Within BLYP, the (0001) surface of D019 WIr3 [P6_3/mmc] (6.6 Å film) is found to have a density of states within about 0.2 eV of the Fermi level of 0.803 states/eV per atom.
Within r2SCAN, the (11-20) surface of Cr2TaNbC4 [R-3m] (7.7 Å film) is found to have a surface energy of 3.36 J/m².
Within PBEsol, L11-ordered AuCu is found to have a formation energy of 0.02 eV per atom. Experiment gives AuCu (phase not stated) a formation enthalpy of -4.46 kcal/mol, or -0.0967 eV/atom (298.15 K).
Within r2SCAN, Nb5Fe [P4/mmm] is found to have a lattice constant a of 3.236 Å, a lattice constant c of 9.688 Å, a density of 8.520 g/cm³, a mean distance to the nearest neighbour of 2.779 Å and a mean distance from Fe to its 8 nearest neighbours of 2.732 Å.
Mo8P5 [Pm] was studied in GAM, where its density of states within about 0.4 eV of the Fermi level equals 0.574 states/eV per atom.
Within WC, the (10-11) surface of Mg6PtAg2 [P-3m1] (3.7 Å film) is found to have a work function of 2.79 eV.
The (001) surface of BaMgO2 [Pnma] (6.0 Å film) was studied in HISS+SOC, where its theoretical band gap equals 4.62 eV.
Within r²SCAN+rVV10, a substitutional Fe impurity at the Cu site (site 1 of 4) in Mg3ZrCu8 [P3m1] (1 in 24) (remark: doubtful: it includes the strain energy of another functional's geometry) is found to have a substitution energy of 0.82 eV.
Within HSE06, MoRu2 [P6_3/mmc] is found to have a theoretical band gap of 0.00 eV.
Within PBEsol, the (100) surface of Co4Ni5 [I4/mmm] (3.7 Å film) is found to have a work function of 4.60 eV.
The (11-20) surface of KCd2Zn2As3 [R-3m] (10.5 Å film) was studied in SG4, where its electron affinity equals 3.62 eV.
The (001) surface of YPdAl [Pnma] (3.8 Å film) was studied in r2SCAN, where its work function equals 2.82 eV.
Within TPSS, AlB2-type niobium diboride [P6/mmm] is found to have a density of states within about 0.4 eV of the Fermi level of 0.334 states/eV per atom.
Within PBEsol, the (010) surface of PtGeS [Pca21] (11.8 Å film) is found to have a theoretical band gap of 0.87 eV.
A substitutional P impurity at the S site (site 3 of 6) in Hg2Zn2S3Te [Pm] (1 in 12) was studied in PBEsol (remark: doubtful), where its substitution energy equals 0.91 eV.
Within r2SCAN, the (110) surface of IrRhZnGa [F-43m] (8.5 Å film) is found to have a work function of 4.83 eV.
Within LDA, a substitutional Cd impurity at the Mo site in tetragonal molybdenum digermanide (1 in 9) (remark: doubtful: it includes the strain energy of another functional's geometry) is found to have a substitution energy of 3.18 eV.
Zr3CoNi2Al3 [P-62m] was studied in HSE06, where its density of states within about 0.4 eV of the Fermi level equals 0.451 states/eV per atom.
HgAl2Ga2Sb4Te [Pm] was studied in mTASK, where its theoretical band gap equals 1.01 eV.
PdAu2 [R-3m] was studied in MS-PBEl, where its density of states within about 0.2 eV of the Fermi level equals 0.448 states/eV per atom.
ScPdGa [P-6m2] was studied in MACE-MPA-0 (machine-learned potential) (remark: without LO-TO splitting), where its highest zone-center phonon equals 210 cm⁻¹.
Within HSE06, a substitutional Ga impurity at the Ge site in YAlGeO5 [Pbam] (1 in 4) is found to have a theoretical widest gap near the Fermi level of 5.282 eV, a theoretical gap between filled and empty levels of 0.000 eV, a net spin moment of the cell of 1 μB and a largest spin moment on one atom of 0.380 μB.
Cu4Zn2Sn2Se3STe4 [Cm] was studied in PBEsol, where its formation energy equals -0.26 eV per atom.
A neutral Cu vacancy in AuCu4In [F-43m] (24-atom cell) was studied in r2SCAN, where its mean outward shift of the defect site's first shell of neighbours equals -0.077 Å and its largest shift of a host atom equals 0.114 Å.
BaPbCa2Te4 [P4/mmm] was studied in r2SCAN, where its volume equals 36.5 Å³ per atom.
perovskite CrMn2SbO6 was studied in HSE06 (remark: not the ground state), where its theoretical widest gap near the Fermi level equals 3.292 eV, its theoretical gap between filled and empty levels equals 3.292 eV and its largest spin moment on one atom equals 4.405 μB. As measured, CrMn2SbO6 (P21/c) has an ordered moment of 4.8 μB (for Mn, 2 K, neutron powder diffraction).
Within optPBE-vdW, the (101) surface of Ti5AlPb2 [I4/mcm] (11.6 Å film) is found to have a density of states within about 0.2 eV of the Fermi level of 1.326 states/eV per atom.
The (11-20) surface of lead telluride (PbTe) [P6_3/mmc] (13.5 Å film) was studied in optB88-vdW (remark: doubtful: it includes the strain energy of another functional's geometry), where its surface energy equals 0.43 J/m².
Within HSE06, a neutral Ti-on-Sn antisite defect in Ti2Sn [I4/mmm] (27-atom cell) is found to have a density of states within about 0.4 eV of the Fermi level of 0.614 states/eV per atom.
A substitutional Ni impurity at the Co site in tetragonal Heusler Rh2CoSb (1 in 8) was studied in PBEsol, where its density of states within about 0.4 eV of the Fermi level equals 0.828 states/eV per atom, its spin polarisation near the Fermi level equals -39.93 %, its net spin moment of the cell equals 15.02 μB and its largest spin moment on one atom equals 1.637 μB.
A substitutional Mg impurity at the Li site in LiHFeAsO5 [P-1] (1 in 4) was studied in r2SCAN (remark: not the ground state), where its lattice constant a equals 5.288 Å, its lattice constant b equals 5.556 Å, its lattice constant c equals 7.471 Å, its mean distance from the doped site to its 6 nearest neighbours equals 2.121 Å and its change in volume per atom equals 1.583 %.
Within r2SCAN, Co3PtNi2 [P3m1] is found to have a volume of 11.7 Å³ per atom.